Calculated properties

Task: estimate the HSE06 result for CdGaSbS [R3m].
Answer: calculated energy gap 0.90 eV

Task: estimate the r2SCAN result for Nb₇TiSi₈O₃₂ [I4̄2m].
Answer: rigidity modulus 97 GPa and E-modulus 254 GPa

Q: What does r2SCAN give for Mn₇Si₃O₁₄ [P2₁]?
A: The maximum on-site magnetic moment is 4.21 μB, the Js is 0.00 T and the energy by which FM order is favored over the best competing order is -19 meV per magnetic atom.

Q: What does rev-vdW-DF2 give for Zn₂AuCs [R3m]?
A: The volume per atom is 29.1 Å³/atom.

Q: What does r²SCAN+rVV10, against HSE06's band edges give for the Sb(S) defect in GaAgTeS [Cc]?
A: The donor ionization energy ΔED from the conduction band edge is 1.43 eV, the EA − EV is 0.83 eV and the ionisation energy of the defect's deepest level with respect to the closer band edge is 0.80 eV.

Task: estimate the r²SCAN+rVV10 result for Be₂CdTe₃ [Fdd2].
Answer: density ρ 5.46 g/cc, energy relative to the most stable decomposition products 34 meV per atom and energy of cohesion 3.20 eV per atom

Task: estimate the r2SCAN result for Pd₅Li₇ [C2/m].
Answer: compression modulus 63 GPa

Q: What does r²SCAN, against HSE06's band edges give for the Naᵢ defect in ZrCa₂O₄ [Pbam]?
A: The donor ionization energy ΔED from the conduction band edge is 0.67 eV and the ionisation energy of the defect's deepest level with respect to the closer band edge is 0.67 eV.

Task: estimate the r2SCAN result for IrZr₂ [Fd3̄m].
Answer: rigidity modulus 36 GPa and E-modulus 101 GPa

Task: estimate the r2SCAN result for filled β-Mn-type Re₂Mo₃C.
Answer: calculated energy gap 0.00 eV

Task: estimate the a hydrogen-like model (on r²SCAN's band mass) result for the Sn(Sc) defect in Ga₇ScN₈ [Cm] (remark: a hydrogen-like estimate).
Answer: EC − ED (HSE06) 0.03 eV and deepest defect energy level above the VBM or below the CBM, whichever is closer (DFT-HSE06) 0.03 eV

Task: estimate the r²SCAN+rVV10 result for ZnNi₄U [F4̄3m].
Answer: formation energy -0.25 eV per atom

Q: What does r2SCAN give for MgCo2Ge2 [I4/mmm]?
A: The formation energy is -0.09 eV per atom.

Task: estimate the r²SCAN+rVV10 result for Ag2ZnGeTeS3 [P1].
Answer: net magnetic moment μ 0.00 μ_B/atom

Q: What does r2SCAN give for a neutral O vacancy in BiInO4 [P21/c] (O-rich)?
A: The formation energy E_f is 0.98 eV.

Task: estimate the r²SCAN+D4 result for 2H-tantalum disulfide [P6₃/mmc] (NSP calculation).
Answer: volume per atom 19.7 Å³/atom
When TaS2 (P63/mmc) is measured, the volume is 19.18 Å³/atom (diffraction).

Task: estimate the LDA result for TiGe [Pnma].
Answer: compression modulus 148 GPa

Task: estimate the r2SCAN result for Zr₆N₅ [C2/m].
Answer: ΔE_F* (r2SCAN) -2.17 eV

Q: What does r2SCAN give for the (01-12) surface of Co2Al [P-3m1]?
A: The surface formation energy is 2.22 J/m2.

Task: estimate the the study of a defect (r²SCAN, against HSE06's band edges) result for Ni on Ga's site in CuBe2GaS4 [I-42m].
Answer: defect formation energy for a midgap Fermi level, minimized over the allowed atomic chemical potentials -0.20 eV

Task: estimate the r2SCAN result for VSi₂₃O₄₈ [P1].
Answer: density ρ 1.43 g/cc, energy relative to the most stable decomposition products 38 meV per atom and energy of cohesion 6.42 eV per atom

Q: What does r2SCAN give for D03 GaFe₃ [Fm3̄m]?
A: The formation energy is -0.06 eV per atom.

Q: What does r2SCAN give for the (010) surface of MgIn2GeN4 [Pc]?
A: The ionization potential is 4.92 eV.

Q: What does HSE06 give for Ag4CuBr5 [R3m]?
A: The calculated energy gap is 1.96 eV.

Task: estimate the r²SCAN+rVV10 result for Cu2Nb3Se6 [Cmc21].
Answer: formation energy -0.84 eV per atom

Q: What does the study of doping limits (r²SCAN, against HSE06's band edges) give for delafossite AgLuO₂ [R3̄m]?
A: The p-type doping limit relative to the valence band maximum is 0.01 eV and the n-type doping limit below the conduction band minimum is 1.28 eV.

Task: estimate the r2SCAN result for Ho3Tl5 [Cmcm] (remark: 4f moments left out).
Answer: net magnetic moment μ 0.00 μ_B/atom

Task: estimate the r²SCAN+rVV10 result for Al₁₅FeSb₁₂As₄ [R3m].
Answer: density ρ 4.22 g/cc and energy of cohesion 3.57 eV per atom

Q: What does r²SCAN, by a search for non-collinear orders give for manganese monogermanide (MnGe) [P2₁3]?
A: The net moment μ_net with unconstrained spin directions is 0.00 μB per formula unit.

Task: estimate the r2SCAN result for the NbTiYO₆(131) surface [P2₁/c].
Answer: ionization potential 7.00 eV

Task: estimate the r²SCANh result for HfBi₄Si₅O₁₈ [Pm] (NSP calculation).
Answer: formation energy -2.48 eV per atom

Task: estimate the r2SCAN result for the InSr₃O(110) surface [Pm3̄m].
Answer: WF 2.33 eV